Computed values

Calculations on GaAl2B3N6 (Cm) (-1.5% uniaxial strain along [100]) with HSE06@PBE yield a computed band gap of 5.59 eV.

With EAM (force field), we obtain for beta-NiAl (+0.75% isotropic strain within the (001) plane) (remark: without LO-TO splitting) a highest zone-center phonon frequency of 322 cm⁻¹.

Calculations on Nb1 O4 V1 (I-4m2, tetragonal) with LDA (remark: doubtful: it includes the strain energy of another functional's geometry) yield a formation energy of -2.87 eV per atom.

Experiment gives CoF2 (P42/mnm) a bulk modulus of 108.7 GPa. Calculations on rutile-type CoF2 with PBE yield a bulk modulus of 104 GPa.

With PET-OMat-S (machine-learned potential), we obtain for N8 Sc7 Y1 (C2/m, monoclinic) a bulk modulus of 186 GPa.

With PBEsol, we obtain for δ′-NbN (P6_3/mmc, hexagonal) (-3% isotropic strain within the (10-10) plane) a density of states within about 0.2 eV of the Fermi level of 0.206 states/eV per atom, a mean Fermi velocity of 5.276 10⁵ m/s, an energy relative to the unstrained cell of 43.96 meV/atom and a mean in-plane stress, positive in tension of -22.65 GPa.

Calculations on S1 Se3 W2 (P-6m2, hexagonal) with r2SCAN+D3(BJ) yield a volume of 19.9 Å³ per atom.

In the lab, O2 Si1 (amorphous) shows an electron mass of 0.5 m_e (film, tunnelling effective mass, thermally grown thin oxide, Fowler-Nordheim tunnelling). Calculations on O2 Si1 (P6_222, hexagonal) (under uniaxial strain of +1.5% in the [1-100] direction) with r2SCAN yield a mean electron effective mass of 0.52 electron masses.

With PET-OMat-S (machine-learned potential), we obtain for delta′-Ti2N (I41/amd) (+1.5% biaxial strain in the (001) plane) an energy relative to the unstrained cell of 7.851 meV/atom and a mean in-plane stress, positive in tension of 6.246 GPa.

With r2SCAN+rVV10, we obtain for Ge1 Si7 Ta2 W2 (Imm2, orthorhombic) a density of states within about 0.4 eV of the Fermi level of 0.241 states/eV per atom.

With SevenNet-0 (machine-learned potential), we obtain for SnSi3O8 (R3m) (remark: without LO-TO splitting) a highest zone-center phonon frequency of 1184 cm⁻¹.

Calculations on Bi3 Br3 Sb4 (C2/m, monoclinic) (at a pressure of 2 GPa) with r2SCAN yield a computed band gap of 0.00 eV.

Calculations on Ge1 O4 Sn1 (P2_1/c, monoclinic) (+0.5% isotropic strain within the (001) plane) with rigid-ion Morse (force field) yield a volume of 10.7 Å³ per atom.

With PBE, we obtain for In2 Pt8 Sb1 (P4/mmm, tetragonal) a volume of 17.5 Å³ per atom.

With PBEsol, we obtain for Hf3 O8 Zr1 (I-42m, tetragonal) (+3% uniaxial deformation along [001], cell otherwise fixed) a mean distance to the nearest neighbour of 2.061 Å, a shortest distance from O to its first shell of neighbours of 2.054 Å and a longest distance from O to its first shell of neighbours of 2.652 Å.

Calculations on Re1 S4 Tl1 (I4_1/amd, tetragonal) (fixed CsReS4 cell) with PBE yield a mean distance to the nearest neighbour of 2.441 Å and a mean distance from the Tl site to its 12 nearest neighbours of 3.931 Å.

With PET-MAD-S 1.6 (machine-learned potential), we obtain for Bi1 Ca1 Sr1 (Imm2, orthorhombic) a shear modulus (Hill average) of 22.30 GPa, a Young's modulus (Hill average) of 53.10 GPa, a Poisson's ratio (Hill average) of 0.190, a longitudinal speed of sound in a polycrystal of 3.366 km/s, a transverse speed of sound in a polycrystal of 2.081 km/s and an elastic Debye temperature of 206.6 K.

Calculations on O6 Pb1 Ru1 Sr2 (P4/mmm, tetragonal) with MACE-MPA-0 (machine-learned potential) yield an elastic constant C44 of 51.44 GPa, a Poisson's ratio (Hill average) of 0.287, a longitudinal speed of sound in a polycrystal of 5.447 km/s, a transverse speed of sound in a polycrystal of 2.978 km/s and an elastic Debye temperature of 407.8 K.

With PBE, we obtain for Fe3Pt3PdNi5 (Pm) (+1% uniaxial strain along [100]) a volume of 13.0 Å³ per atom.

Calculations on Ag3 Cu5 O4 (C2, monoclinic) with r2SCAN yield a formation energy of -0.41 eV per atom.

With PBEsol, we obtain for RuMo (P4/mmm) a volume of 14.4 Å³ per atom.

Measurements on ZrO2 (P42/nmc) find a static permittivity of 26 (tetragonal, ceramic, 298 K, at 100 kHz). Calculations on ZrO2 (P42/nmc) with r2SCAN yield a static dielectric constant of 56.4.

Calculations on Lu4Se3S (Pm-3m) with r2SCAN yield a bulk modulus of 97 GPa.

With vdW-DF-C09, we obtain for C2 Hf3 N1 (C2/m, monoclinic) (+2.25% isotropic strain within the (010) plane) a density of states within about 0.4 eV of the Fermi level of 0.203 states/eV per atom.

Calculations on Cd1 S1 Te2 Zn2 (Cm, monoclinic) with r2SCAN (remark: without LO-TO splitting) yield a highest zone-center phonon frequency of 292 cm⁻¹.

Measurements on GaP (F-43m) find a volume of 20.24 Å³/atom (diffraction). With PET-OMat-S (machine-learned potential), we obtain for wurtzite GaP (P63mc) a volume of 20.9 Å³ per atom.

Calculations on a freestanding sheet of Cd1 Cl4 Zn1 (isotropic in-plane strain of +1%) with PBE yield an energy relative to the unstrained cell of 0.619 meV/atom and a mean in-plane stress, positive in tension of 0.456 N/m.

Calculations on Mg1 Sr1 Te4 (P2_1/c, monoclinic) with PBE yield a bulk modulus of 31 GPa.

Calculations on CuPt-ordered Ga2PAs (R3m, rhombohedral) with r2SCAN (remark: doubtful: it includes the strain energy of another functional's geometry) yield an energy relative to the P-4m2 order of 1.407 meV/atom.

With PBE, we obtain for In4P2AsSb (Cm) a lattice constant a of 14.49 Å, a lattice constant b of 4.368 Å, a lattice constant c of 7.587 Å, a density of 5.043 g/cm³, a mean distance to the nearest neighbour of 2.626 Å and a β of the conventional cell of 100.0 °.

Calculations on Hf1 S4 Sn1 (P-3m1, trigonal) with HSE06 yield a computed band gap of 1.73 eV.

Calculations on Al8 Eu1 La1 (Cmmm, orthorhombic) with r2SCAN+D3(BJ) yield a net magnetic moment of 0.71 μB per atom.